Simulation summary

## IrSF [No. 12]
r²SCAN+rVV10 results
calculated direct gap Eg^dir: 0.98 eV

## Sc₄B₃Bi [No. 67]
DFT-r2SCAN results
magnetization M: 0.00 μ_B/atom

## ZrWMoO₇ [No. 4]
r²SCAN+rVV10 results
E_form: -2.69 eV atom⁻¹

## AgFeSiO₄ [No. 82]
r²SCAN+U results
bulk modulus B0: 67 GPa

## MnGe [No. 194]
r²SCAN+DMFT at 600 K with a fixed double counting, paramagnetic results
DMFT-calculated electronic gap of the paramagnet: 0.0 eV
DMFT instantaneous local magnetic moment: 3.14 Bohr magnetons
long-time local moment from DMFT: 2.85 Bohr magnetons
experiment: MnGe (P213): band gap = 0 eV (a metal, no gap)

## TiIrO₄ [No. 13]
DFT-r2SCAN results
calculated energy gap: 0.00 eV

## Sr₅P₂O₂ [No. 63]
DFT-r2SCAN results
E_form: -2.01 eV atom⁻¹

## AcAgCdSb₂ [No. 156]
DFT-HSE06 results
calculated direct gap Eg^dir: 0.82 eV

## Ba₂MnAlN₃ [No. 2]
DFT-r2SCAN results
volume: 17.0 Å³/atom

## Ca4NiO5 [Pmn21]
r²SCAN+U results
E_form: -2.83 eV atom⁻¹

## SnF₄ [No. 139]
DFT-r2SCAN results
E_form: -2.62 eV atom⁻¹
experiment: formation enthalpy = -1188 kJ/mol, or -2.463 eV/atom (298.15 K)

## FeCo₃Ni₂ [No. 189]
DFT-r2SCAN results
bulk modulus B0: 214 GPa

## FeRhO3 [P63/mmc]
r²SCANh results
calculated energy gap: 1.69 eV

## Ni₂SbTe [No. 187]
DFT-r2SCAN results
first-stage gravimetric S uptake capacity: 2.9 %

## Sc₃Sn [No. 194]
DFT-r2SCAN results
site magnetic moment (max.): 0.57 Bohr magnetons
magnetization: 0.30 T
abs((N_↑ − N_↓)/(N_↑ + N_↓)) at EF: 22 %
energetic preference for ferromagnetism over the lowest-lying alternative ordering: 24 meV per magnetic atom

## Co₄PdS₅ [No. 82]
DFT-PBEsol results
E_form: -0.42 eV atom⁻¹